We ran G0W0 with the Bethe-Salpeter equation (from r²SCAN) on trigonal CdAs2O6 [P-31m] (remark: estimated for the indirect exciton, with the direct one at 5.10 eV) and found that its calculated optical gap by G0W0 and the Bethe-Salpeter equation is 4.63 eV.
When Zr3O3N2 [Cmcm] is calculated with G0W0 with the Bethe-Salpeter equation (from r²SCAN) (remark: estimated for the indirect exciton, with the direct one at 4.13 eV), the calculated optical gap by G0W0 and the Bethe-Salpeter equation is 3.95 eV.
We ran G0W0 with the Wannier-Mott model (from r²SCAN) on orthorhombic Sc2S3 [Fddd] (remark: with the binding by the Wannier-Mott model) and found that its calculated optical gap by G0W0 and the Bethe-Salpeter equation is 2.44 eV and its energy of the lowest direct exciton by G0W0 and the Bethe-Salpeter equation is 2.47 eV. As measured, it has a band gap of 2.8 eV.
We ran G0W0 with the Bethe-Salpeter equation (from r²SCAN) on cubic BeMoO4 [Pm-3n] and found that its calculated optical gap by G0W0 and the Bethe-Salpeter equation is 4.40 eV, its energy of the lowest direct exciton by G0W0 and the Bethe-Salpeter equation is 4.40 eV and its calculated binding energy of the exciton that the optical gap counts is 2.83 eV.
When monoclinic SrSn3Nb8O24 [C2] is calculated with G0W0 with the Bethe-Salpeter equation (from r²SCAN), the calculated optical gap by G0W0 and the Bethe-Salpeter equation is 3.06 eV and the calculated binding energy of the exciton that the optical gap counts is 0.33 eV.
When Ca15OsO16 [P4/mmm] is calculated with G0W0 with the Bethe-Salpeter equation (from r²SCAN), the calculated optical gap by G0W0 and the Bethe-Salpeter equation is 2.00 eV and the calculated binding energy of the exciton that the optical gap counts is 1.52 eV.
We ran G0W0 with the Bethe-Salpeter equation (from r²SCAN) on cubic BeWO4 [F-43m] and found that its calculated optical gap by G0W0 and the Bethe-Salpeter equation is 5.50 eV, its energy of the lowest direct exciton by G0W0 and the Bethe-Salpeter equation is 5.51 eV and its calculated binding energy of the exciton that the optical gap counts is 2.46 eV.
We ran G0W0 with the Wannier-Mott model (from r²SCAN) on Cd2Zn2(SH)S3Br [P21/m] (remark: with the binding by the Wannier-Mott model) and found that its calculated optical gap by G0W0 and the Bethe-Salpeter equation is 3.23 eV and its energy of the lowest direct exciton by G0W0 and the Bethe-Salpeter equation is 3.23 eV.
When monoclinic Ca3Cd2O5 [C2/m] is calculated with G0W0 with the Bethe-Salpeter equation (from r²SCAN) (remark: estimated for the indirect exciton, with the direct one at 4.13 eV), the calculated optical gap by G0W0 and the Bethe-Salpeter equation is 3.83 eV.
When orthorhombic Ga4Al2O7 [Cmc21] is calculated with G0W0 with the Bethe-Salpeter equation (from r²SCAN), the calculated optical gap by G0W0 and the Bethe-Salpeter equation is 4.73 eV, the energy of the lowest direct exciton by G0W0 and the Bethe-Salpeter equation is 4.73 eV and the calculated binding energy of the exciton that the optical gap counts is 0.41 eV.
When orthorhombic Li5Ga4Al11O10N10 [Pmc21] is calculated with G0W0 with the Bethe-Salpeter equation (from r²SCAN), the calculated optical gap by G0W0 and the Bethe-Salpeter equation is 5.60 eV, the energy of the lowest direct exciton by G0W0 and the Bethe-Salpeter equation is 5.60 eV and the calculated binding energy of the exciton that the optical gap counts is 0.33 eV.
When rhombohedral CsK3SeS [R-3m] is calculated with G0W0 with the Bethe-Salpeter equation (from r²SCAN) (remark: estimated for the indirect exciton, with the direct one at 3.38 eV), the calculated optical gap by G0W0 and the Bethe-Salpeter equation is 3.24 eV.
When monoclinic Sn12Ge11TeO48 [P2/m] is calculated with G0W0 with the Wannier-Mott model (from r²SCAN) (remark: with the binding by the Wannier-Mott model), the calculated optical gap by G0W0 and the Bethe-Salpeter equation is 1.23 eV.
When orthorhombic CaSnO3 is calculated with G0W0 with the Bethe-Salpeter equation (from r²SCAN) (remark: estimated for the indirect exciton, with the direct one at 4.67 eV), the calculated optical gap by G0W0 and the Bethe-Salpeter equation is 4.55 eV. When it is measured, the band gap is 4.6 eV (powder, diffuse reflectance).
We ran G0W0 with the Bethe-Salpeter equation (from r²SCAN) on Pd(SeO3)2 [P21/c] (remark: estimated for the indirect exciton, with the direct one at 2.24 eV) and found that its calculated optical gap by G0W0 and the Bethe-Salpeter equation is 2.10 eV.
When Mg5PtV12O36 [P-1] is calculated with G0W0 with the Bethe-Salpeter equation (from r²SCAN), the calculated optical gap by G0W0 and the Bethe-Salpeter equation is 1.39 eV and the calculated binding energy of the exciton that the optical gap counts is 0.75 eV.